{"formula": "Hf2Si2PI", "sg": "P4mm", "xc": "DFT-PBE", "B_0 [GPa]": 54}
{"formula": "AlInO3", "sg": "R3m", "case": "-3% equibiaxial strain in (11-20), other strain components zero", "xc": "DFT-PBEsol", "calculated electronic band gap [eV]": 2.5}
{"formula": "NiPt5Si3", "sg": "Amm2", "case": "(001) in-plane biaxial strain of -3%", "xc": "CHGNet 0.3.0 (machine-learned potential)", "remark": "doubtful: it relaxed to a cell whose proportions differ from the given one's by over 8%", "volume per atom [Å³/atom]": 15}
{"formula": "AlGaIn6As8", "sg": "Pm", "xc": "DFT-PBEsol", "average distance from the As site to its first coordination shell [angstrom]": 2.593}
{"formula": "Al3GaSe6", "sg": "Cm", "xc": "SevenNet-0 (machine-learned potential)", "ΔH_f [eV/atom]": -0.7}
{"formula": "LaCo2As2", "sg": "I4/mmm", "case": "+1.5% biaxial strain in the (001) plane", "xc": "DFT (LDA)", "remark": "doubtful: it includes the strain energy of another functional's geometry", "strain-induced change in total energy [meV atom⁻¹]": 10.97}
{"formula": "Ge4SSe7", "sg": "C2", "case": "+1% biaxial strain in the (010) plane", "xc": "PBE+D3(BJ)", "remark": "doubtful: it relaxed to a cell whose proportions differ from the given one's by over 8%", "volume per atom [Å³/atom]": 26}
{"formula": "AlV3C2", "sg": "P6_3/mmc", "case": "in the unit cell of Mo3AlC2", "xc": "r2SCAN+rVV10", "D(E) averaged from about 0.4 eV below to about 0.4 eV above E_F [states/eV per atom]": 0.649}
{"formula": "SnHfS4", "sg": "Pc", "xc": "DFT-r2SCAN", "orientationally averaged effective hole mass (harmonic average) [m₀]": 0.616}
{"formula": "MnIrSr3O7", "sg": "I4mm", "xc": "PBE+U", "ΔH_f [eV/atom]": -2.4}
{"formula": "Sn3Zr3N8", "sg": "R-3m", "xc": "LDA (VWN)", "calculated electronic band gap [eV]": 1.7}
{"formula": "Mn2Nb2VO8", "sg": "C2/c", "xc": "DFT-r2SCAN", "magnetic moment per atom [μB per atom]": 0.0}
{"formula": "ZrTiSr2O6", "sg": "P4/mcc", "xc": "SevenNet-l3i5 (machine-learned potential)", "volume per atom [Å³/atom]": 13}
{"formula": "TaTiSi4", "sg": "F222", "case": "(010) in-plane biaxial strain of -1%", "xc": "DFT-PBEsol", "D(E) averaged from about 0.2 eV below to about 0.2 eV above E_F [states/eV per atom]": 0.257, "strain-induced change in total energy [meV atom⁻¹]": 4.843, "mean in-plane normal stress in the tension-positive convention [GPa]": -5.314}
{"formula": "CoScB4", "sg": "Pbam", "xc": "DFT-PBE", "largest single-site spin moment (m_max) [Bohr magnetons]": 0.000}
{"formula": "VZr2HfO8", "sg": "P-4m2", "xc": "DFT-PBEsol", "magnetic moment per atom [μB per atom]": 0.1}
{"formula": "Bi2SbFe3O9", "sg": "C2/m", "xc": "DFT-r2SCAN", "largest single-site spin moment (m_max) [Bohr magnetons]": 4.030}
{"formula": "SnGe3S4", "sg": "Pm", "case": "in the unit cell of SnGe3Se4", "xc": "rev-vdW-DF2", "remark": "doubtful", "orientationally averaged effective hole mass (harmonic average) [m₀]": 0.716}
{"formula": "Zn16Co7Hf6", "sg": "Fm-3m", "xc": "DFT-PBE", "largest single-site spin moment (m_max) [Bohr magnetons]": 0.710}
{"formula": "Ni2PdRuSi2Ge2", "sg": "Pm", "xc": "DFT (LDA)", "remark": "doubtful: it includes the strain energy of another functional's geometry", "ΔH_f [eV/atom]": -0.5}
{"formula": "Hf2SnZrSi4O16", "sg": "Immm", "case": "(001) in-plane biaxial strain of -1.2%", "xc": "DFT-PBEsol", "calculated electronic band gap [eV]": 1.9}
{"formula": "Al2Cu3Ag3", "sg": "R-3m", "case": "(0001) in-plane biaxial strain of -3.6%", "xc": "DFT-PBEsol", "strain-induced change in total energy [meV atom⁻¹]": 31.38, "mean in-plane normal stress in the tension-positive convention [GPa]": -10.24}
{"formula": "Hf2CS MAX phase", "xc": "DFT-PBEsol", "ΔH_f [eV/atom]": -1.4}
{"formula": "A-type yttrium oxide", "case": "P = 10 GPa", "xc": "DFT-PBE", "relative volume change [%]": -6.289}
{"formula": "AlTaO4", "sg": "I-4m2", "case": "-1% biaxial strain in the (001) plane", "xc": "DFT-r2SCAN", "volume per atom [Å³/atom]": 11, "experiment": "unstrained AlTaO4 (C2/m): volume = 11.73 Å³/atom (diffraction)"}
{"formula": "lead metastannate", "sg": "Amm2", "xc": "SevenNet-0 (machine-learned potential)", "ΔH_f [eV/atom]": -1.4}
{"formula": "ScInAl2N4", "sg": "P3m1", "case": "at 1.5 GPa", "xc": "GW (G0W0@PBE)", "calculated electronic band gap [eV]": 2.6}
{"formula": "Ga2Bi2As3Br3", "case": "sheet, in the unit cell of Bi2In2As3Br3", "xc": "rVV10", "remark": "without LO-TO splitting", "ω_max(Γ) [cm-1]": 305}
{"formula": "Bi6AlTl5", "sg": "I4/mmm", "xc": "PET-OMAD-S (machine-learned potential)", "arithmetic mean of the Voigt and Reuss shear moduli [GPa]": 10.54, "E_Hill [GPa]": 29.32, "elastic stiffness coefficient c11 [GPa]": 55.89, "elastic stiffness coefficient c12 [GPa]": 46.31, "elastic stiffness coefficient c13 [GPa]": 38.31, "elastic stiffness coefficient c33 [GPa]": 49.38}
{"formula": "NbZrN2", "sg": "P4/mmm", "case": "(001) in-plane biaxial strain of +1%", "xc": "DFT-PBEsol", "lattice strain Δd/d_0 of the (001) planes [%]": -0.475}
{"formula": "AlMn2Sb", "sg": "P2_1", "case": "(100) in-plane biaxial strain of +1.6%", "xc": "DFT-PBE", "D(E) averaged from about 0.2 eV below to about 0.2 eV above E_F [states/eV per atom]": 0.555, "spin polarization near E_F [%]": -32.66, "largest single-site spin moment (m_max) [Bohr magnetons]": 2.416, "strain-induced change in total energy [meV atom⁻¹]": 4.722, "mean in-plane normal stress in the tension-positive convention [GPa]": 2.886}
{"formula": "alpha-lithium metaborate", "case": "-2.25% [001] uniaxial strain", "xc": "DFT-PBEsol", "unit-cell parameter a [angstrom]": 5.886, "cell length b [angstrom]": 4.372, "c [angstrom]": 6.261, "crystallographic density D_x [g/cm³]": 2.280, "mean nearest-neighbour (NN) spacing [angstrom]": 1.497, "distance from lithium to the closest atom in its first coordination shell [angstrom]": 1.925, "experiment": "LiBO2 (monoclinic, infinite BO2 chains, P21/c): a = 5.853, b = 4.346 Å (single crystal, P2_1/c setting, single-crystal XRD, on the paper's own axes); unstrained LiBO2 (P21/c): density = 2.18 g/cm³"}